DFT results

crystal & symmetry & system & theory & remark & result & lab value \\
\hline
orthorhombic tin monoselenide & Pnma & - & HSE06 & - & calculated minimum direct band gap 1.11 eV & smallest direct gap = 1.07 eV (orthorhombic (GeS-type, Pnma), single crystal, 20 K, photoreflectance) \\
K$_{2}$Sc$_{3}$Te$_{6}$ & C2/m & - & r2SCAN+rVV10 & - & mean atomic volume 33.8 Å3/atom & - \\
RaNb7O9 & P4/mmm & - & Ziman's formula (on r2SCAN's electron-phonon coupling, with PBEsol's spin-orbit correction) & - & temperature coefficient of resistivity (TCR) due to electron-phonon scattering at 300 K 0.412 % per K & - \\
Mg3CdS4 & P-43m & - & r2SCAN & - & electronic contribution to the dielectric constant from r2SCAN 4.13 & - \\
GdAgSb$_{2}$ & P4/nmm & - & r2SCAN & the magnetic order is undecided & maximum local magnetic moment 7.09 Bohr magnetons; saturation magnetic polarisation J$_{s}$ 0.00 T; absolute DOS spin polarization at E$_{F}$ 0.00 %; E(lowest non-FM order) − E(FM) -6 meV per magnetic atom & - \\
Ag$_{2}$ZnSiO$_{4}$ & Pc & - & r2SCAN+rVV10 & - & lowest optical phonon frequency ω$_{opt}$(Γ) 39 cm⁻¹; highest zone-centre phonon wavenumber with the longitudinal-optical (LO) correction 963 cm⁻¹ & - \\
orthorhombic zinc silicon nitride & Pna2$_{1}$ & - & r2SCAN & - & crystallographic density D$_{x}$ 4.91 g/cc; energy relative to the most stable decomposition products -206 meV per atom; atomization energy per atom 4.90 eV/atom & - \\
Mg2CdTeSe2 & Cmc21 & - & perturbation theory (r2SCAN) & - & ε$_{∞}$ used in AMSET 5.2 & - \\
MnCu$_{4}$In & P6$_{3}$mc & - & r2SCAN & - & crystallographic density D$_{x}$ 8.55 g/cc; energy relative to the most stable decomposition products -11 meV per atom; atomization energy per atom 3.60 eV/atom; density of states at the Fermi level 0.27 per eV per atom & - \\
TeF6 & Pnma & (120) surface & r2SCAN+rVV10 & - & surface energy per unit area 0.13 J/m2 & - \\
Ba$_{2}$PrAlSe$_{5}$ & Cmc2$_{1}$ & - & r2SCAN+rVV10 & 4f moments left out & magnetic moment 0.00 μB per atom & - \\
LiSrCu & Pnma & - & r2SCAN & - & root-mean-square band velocity at E$_{F}$ 5.64 10⁵ m/s; ω$_{p}$,a 3.71 eV; Drude plasma frequency for E ∥ b 3.83 eV; c-axis plasma frequency 3.33 eV & - \\
Cs$_{2}$Au$_{4}$Cd$_{5}$ & Fmmm & - & r2SCAN & - & magnetic moment 0.00 μB per atom & - \\
TiWRe & Cmcm & - & r2SCAN & - & shear modulus 137 GPa; elastic modulus 349 GPa & - \\
cadmium tetraphosphide (CdP$_{4}$) & P2$_{1}$/c & - & r2SCAN & - & mean atomic volume 20.6 Å3/atom & volume = 20.67 Å³/atom (diffraction) \\
Ho$_{5}$Tl$_{2}$Sb$_{2}$ & Cmce & - & PBEsol & - & mean atomic volume 27.0 Å3/atom & - \\
MgTi2Te4 & C2/m & - & r2SCAN & - & magnetic moment 0.29 μB per atom & - \\
DyICl2 & Cmcm & temperature: 300 & r2SCAN+rVV10 & - & c-axis κ$_{lat}$ at 300 K from first-principles Boltzmann transport (r²SCAN) 1.82 W/mK; κ$_{L}$ enhancement of the isotopically pure crystal over natural abundance at 300 K in r2SCAN with van der Waals interactions 0.4 % & - \\
Sc$_{2}$HgN & P6$_{3}$/mmc & - & r2SCAN & - & magnetic moment 0.00 μB per atom & - \\
Li2TiTeO6 & P2/c & (110) surface & r2SCAN & - & surface energy per unit area 0.65 J/m2 & - \\
Zr$_{5}$CuPb$_{3}$ & P6$_{3}$/mcm & - & phonons alone in PBEsol, at 300 K, with spin-orbit coupling & - & phonon-limited electrical resistivity at 300 K including spin-orbit coupling 85.95 micro-ohm cm; electron MFP at 300 K, SOC included 2.5 nm & - \\
cobalt diphosphide (CoP$_{2}$) & P2$_{1}$/c & - & Boltzmann equation in r2SCAN & - & off-diagonal fraction κ$_{OD}$/κ$_{L}$ at 300 K (BTE, r2SCAN) 0.21 %; lattice thermal conductivity anisotropy ratio κ$_{max}$/κ$_{min}$ at 300 K (BTE, r2SCAN) 1.43; lattice thermal conductivity along the least conductive direction at 300 K (BTE, r2SCAN) 45.38 W/mK; r2SCAN average phonon linewidth-to-frequency ratio at 300 K 0.2 %; average lattice thermal conductivity at 300 K (r2SCAN) 57.25 W/mK & - \\
Ba$_{2}$LaCu$_{2}$TaO$_{8}$ & P4/mmm & - & r2SCAN & - & E$_{f}$ -2.65 eV/atom & - \\
Sr$_{2}$ZnO$_{3}$(10$\bar{1}$) slab & C2/c & - & r2SCAN & - & ionization potential 3.90 eV & - \\